Simulation summary

Compound, Space group, System, Functional, Remark, Result, experiment
Ta₃Nb₃CN₅, Cm, +1.6% (001) biaxial strain, MACE-MPA-0 (machine-learned potential), -, strain-induced change in total energy 10.05 meV per atom; average in-plane stress (tensile positive) 8.962 GPa, -
CoRuAl₂, P4/mmm, -, GGA-PBE, -, electronic DOS in a window of about ±0.2 eV centered on the Fermi energy 0.595 states/eV per atom, -
Ge2Si, C2/m, +0.5% biaxial strain in the (001) plane, B3PW91, -, theoretical E_gap 1.38 eV, -
Sr₂HfZrS₂O₄, I4/m, -, DFT-LDA, -, unit-cell parameter a 5.718 Å; unit-cell parameter c 9.997 Å; ρ_calc 5.823 g/cm³; mean nearest-neighbour (NN) spacing 2.306 Å, -
Sr₂TiPbO₆, Fm3̄m, -, GGA-PBEsol, doubtful, hole effective mass mh* harmonically averaged over directions 1.124 m0, -
HfTi3Si4, Pm, -1.5% uniaxial strain along [100], PET-OMat-S (machine-learned potential), -, average volume per atom 15.4 Å³/atom, -
SnSi₅C₆, P3m1, -, GGA-PBE, -, hole effective mass mh* harmonically averaged over directions 0.618 m0; Voigt–Reuss–Hill shear modulus 154.8 GPa; Young's modulus (Voigt–Reuss–Hill average) 365.9 GPa; elastic stiffness constant C11 417.2 GPa; elastic stiffness constant C12 95.38 GPa, -
WMoS2Se2, P-6m2, +1.5% biaxial strain in the (0001) plane, r²SCAN, -, theoretical lowest direct bandgap 0.555 eV, "WMoS2Se2 (alloy, P63/mmc): optical gap 1.74 eV (nanostructure, UV-Vis absorbance)"
Al₃NP₂, I4̄m2, -, r²SCAN, -, Debye characteristic temperature from elastic data 639.4 K, -
WMoP2As2, Cm, +2% uniaxial strain along [001], vdW-DF-cx, -, "electronic DOS in a window of about ±0.2 eV centered on the Fermi energy 0.207 states/eV per atom; strain-induced change in total energy 4.344 meV per atom; uniaxial stress (+ tensile, − compressive) 4.113 GPa", -
TiVO₄, I4̄m2, +3.6% strain applied along the [001] axis, GGA-PBE, -, average volume per atom 11.5 Å³/atom, -
Ti3Cu2Ru, Pmmn, -, PW91, -, average volume per atom 14.7 Å³/atom, -
α-GeTe, R3m, -2% biaxial strain in the (0001) plane, GW (G0W0@PBE), doubtful: the gap is so narrow that the bands may be crossed or inverted, theoretical lowest direct bandgap 0.401 eV, -
Cd₃GaN, Pm3̄m, -, AM05, -, E_form 0.42 eV per atom, -
AuScI4, C2/m, -, PBE+D3(BJ), -, E_form -1.02 eV per atom, -
PtAg₃, Pm3̄m, "(001) plane strained biaxially by +2.25%, remaining dimensions unchanged", EAM (force field), -, strain-induced change in total energy 13.20 meV per atom; average in-plane stress (tensile positive) 5.383 GPa, -
HfZrNi₂Si₄, Pm, -3% (001) biaxial strain, DFT-LDA, -, electronic DOS in a window of about ±0.2 eV centered on the Fermi energy 0.252 states/eV per atom; average in-plane stress (tensile positive) -8.968 GPa, -
Mn₂GaAlSn₂, P4mm, ferromagnetic (100) sheets with alternating magnetization, LAK, -, total magnetic moment per atom 0.00 μ_B/atom, -
VTaCSi, R3m, -1% strain applied along the [0001] axis, GGA-PBE, -, "electronic DOS in a window of about ±0.2 eV centered on the Fermi energy 0.882 states/eV per atom; avg. Fermi velocity vF 3.548 10⁵ m/s; strain-induced change in total energy 0.576 meV per atom; uniaxial stress (+ tensile, − compressive) -1.546 GPa", -
Pt2Ge, P63/mmc, -, GGA-PBEsol, -, ρ_calc 16.74 g/cm³; mean nearest-neighbour (NN) spacing 2.568 Å; unit-cell parameter a 4.202 Å; unit-cell parameter c 6.003 Å; Pt-site bond distance averaged over the first neighbor shell 2.825 Å, -
Sr₂AlBiO₆, Fm3̄m, under 3 GPa, r²SCAN, -, unit-cell parameter a 7.905 Å; ρ_calc 6.820 g/cm³; mean nearest-neighbour (NN) spacing 2.090 Å; minimum first-shell distance around Al 1.893 Å; longest Al–neighbour distance in the first coordination sphere 1.893 Å; (V − V0)/V0 -1.832 %, -
AuGaTe₂, I4/mcm, cell parameters taken from InGaTe₂, GGA-PBEsol, -, mean nearest-neighbour (NN) spacing 2.896 Å; mean Au-site bond distance (CN = 4) 2.724 Å, -
3C-SiC, -, -, GGA-PBE, -, theoretical E_gap 1.35 eV, "band gap 2.2 eV (3C, 298 K)"
HfCoNi₂Si₄, Pm, +1.6% strain applied along the [100] axis, GGA-PBE, -, longest Hf–neighbour distance in the first coordination sphere 3.390 Å; mean strain normal to the load axis -0.602 %, -
Na₃VAs₂Cl₂, Fmm2, -, r²SCAN, doubtful, electron effective mass m* 3.59 m0, -
CdIn4As4S, R3m, -, GGA-PBE, -, E_form -0.31 eV per atom, -
GaS, -, sheet, GGA-PBE, -, wavenumber of the lowest-lying optical phonon at the Brillouin zone centre (negative if imaginary) 67.74 1/cm, -
spinel CdCr₂S₄, Fd3̄m, NSP calculation, r²SCAN, -, energy difference ΔE relative to the ferromagnetically initialised solution 2246 meV per Cr atom, -
SiC3, P-4m2, -, GGA-PBEsol, -, theoretical lowest direct bandgap 1.636 eV, -
NbNiCu₂, F4̄3m, -, GGA-PBEsol, -, average volume per atom 12.8 Å³/atom, -
WNiSi, Amm2, under 6 GPa, GGA-PBEsol, -, longest Ni–neighbour distance in the first coordination sphere 2.743 Å; (V − V0)/V0 -2.090 %, -
Bi₂Te₃, R3̄m, +1% (0001) biaxial strain, PBE+D3(BJ), -, unit-cell parameter a 4.422 Å; unit-cell parameter c 29.87 Å; ρ_calc 7.886 g/cm³; mean nearest-neighbour (NN) spacing 3.108 Å; minimum first-shell distance around Te 3.074 Å; longest Te–neighbour distance in the first coordination sphere 3.243 Å, "unstrained Bi2Te3 (Sb2Te3 type, R-3m): a = 4.35, c = 30.3 Å; unstrained Bi2Te3 (tellurobismuthite, Bi2Te2S type, R-3m): density 7.862 g/cm³ (298 K, X-ray diffraction)"